Simulation summary

According to rVV10, trigonal Ge₂SbInTe₅ (space group P3m1) (in the unit cell of Ge₂SbGaTe₅) (remark: doubtful: the gap is so narrow that the bands may be crossed or inverted) has a theoretical minimum direct energy gap of 0.637 eV. At the PBE level, monoclinic Ga₂AlAs₃ (space group Cm) shows a ρ of 4.569 g/cm^3, a mean nearest-neighbour distance of 2.483 Å, an a of 15.07 Å, a unit-cell parameter b of 4.053 Å, a c of 9.677 Å and a cell angle beta (conventional cell) of 105.8 degrees. According to rev-vdW-DF2, SnSc2Te4 (space group R-3m) (on the lattice of GeSc2Te4) (remark: doubtful: the gap is so narrow that the bands may be inverted) has a directional harmonic mean hole mass ⟨1/m_h*⟩⁻¹ of 0.655 mₑ. According to PBE+D3(BJ), GaSBr (space group Pmmn) (-3.6% uniaxial strain along [010]) has an a of 3.563 Å, a unit-cell parameter b of 4.871 Å, a c of 7.899 Å, a ρ of 4.401 g/cm^3, a mean nearest-neighbour distance of 2.477 Å and a shortest S–neighbor distance in the first coordination shell of 2.437 Å. At the r2SCAN level, tetragonal ordered Rb₀.₅K₀.₅PbI₃ (space group P4/mmm) shows a theoretical minimum direct energy gap of 1.571 eV. At the r2SCAN level, orthorhombic Rb₃PdMnO₄ (space group Cmcm) shows a highest spin magnetic moment among all atomic sites of 3.610 μ_B. At the PBEsol+U level, orthorhombic FeAlF₅ (space group Immm) shows a highest spin magnetic moment among all atomic sites of 3.804 μ_B. At the MACE-MPA-0 (machine-learned potential) level, Fe2PtNi (space group Cmmm) (+3% biaxial strain in the (010) plane) shows an E(ε) − E(0) of 14.63 meV/atom and a ⟨σ_∥⟩ (tension positive) of 5.889 GPa. According to EAM (force field), orthorhombic Ti₂W₅ (space group Fmmm) has a modulus of rigidity (Hill average) of 106.2 GPa and a VRH Young's modulus of 274.7 GPa. At the PBE+SOC level, orthorhombic PdCuSn₈ (space group C222) (+2.4% [100] uniaxial strain) shows a theoretical VBM–CBM gap of 0.0 eV. At the PBEsol0 level, Al4PAs3 (space group Amm2) shows a theoretical VBM–CBM gap of 2.7 eV. According to WC, tetragonal Ca₄AsBiO (space group I4mm) (remark: doubtful: it includes the strain energy of another functional's geometry) has a formation energy from the elements of -1.7 eV per atom. According to PET-OMAD-S (machine-learned potential), rhombohedral Ti₃Ta₂Nb₂N₇ (space group R3m) has a C44 of 188.0 GPa, a Hill-averaged Poisson ratio of 0.299, a longitudinal acoustic velocity (polycrystalline average) of 7.012 km s⁻¹, a v_t (polycrystal) of 3.755 km s⁻¹ and a Debye temperature (elastic) of 579.7 K. At the PBE+U level, orthorhombic Eu₂IrZn₂Al₉ (space group Cmcm) shows a highest spin magnetic moment among all atomic sites of 6.710 μ_B. At the PBEsol level, GaAlSb2 (space group P3m1) shows a theoretical VBM–CBM gap of 0.3 eV. In experiments on LaYO3 (Pnma), the static permittivity is 29 (film, La2O3 and Y2O3 combined 1:1). At the PBEsol level, trigonal LaYO₃ (space group P3m1) (under 20 GPa) shows a static dielectric constant ε_0 of 16. According to PBEsol, orthorhombic CdSeO₃ (space group Pnma) (in the unit cell of CdSnO₃) has a mean nearest-neighbour distance of 2.096 Å and an avg. NN distance at the Se site (6 neighbors) of 2.063 Å. According to PBE, CsCl-type LaZn (space group Pm3̄m) (-3% biaxial strain parallel to (111), zero out-of-plane strain) has a DOS within ~0.2 eV of E_F of 1.012 states/eV per atom, a Fermi velocity averaged over the Fermi surface of 4.335 10⁵ m/s, an E(ε) − E(0) of 19.64 meV/atom and a ⟨σ_∥⟩ (tension positive) of -4.109 GPa. According to PET-MAD-S 1.6 (machine-learned potential), tetragonal Hf₂PtNiGe₂ (space group P4̄m2) (+1% (001) biaxial strain) has a minimum optical phonon frequency ω_min at the Γ point (imaginary modes negative) of 95.24 cm^-1. In experiments on MgS (Fm-3m), the volume is 17.61 Å³/atom (diffraction). At the PBEsol level, B4 MgS (B4-type starting model) shows a cell volume per atom of 23 A^3/atom. According to MEAM (force field), Mn2FeNi (space group P4/mmm) (-2.25% uniaxial strain along [110]) has an E(ε) − E(0) of 2.215 meV/atom and a uniaxial normal stress (compression negative) of -1.698 GPa. According to PET-OMat-S (machine-learned potential), 24R-SiC (strained +3% in shear between [11̄00] and [0001]) has an E(ε) − E(0) of 4.687 meV/atom and a shear stress of 4.753 GPa. According to LDA, cubic Sc₂Cd₃Sb₄ (space group P4̄3m) (under 1 GPa) has a theoretical minimum direct energy gap of 0.766 eV. At the SevenNet-l3i5 (machine-learned potential) level, orthorhombic ordered Si₀.₅Ge₀.₅ (space group Pmm2) shows a cell volume per atom of 22 A^3/atom.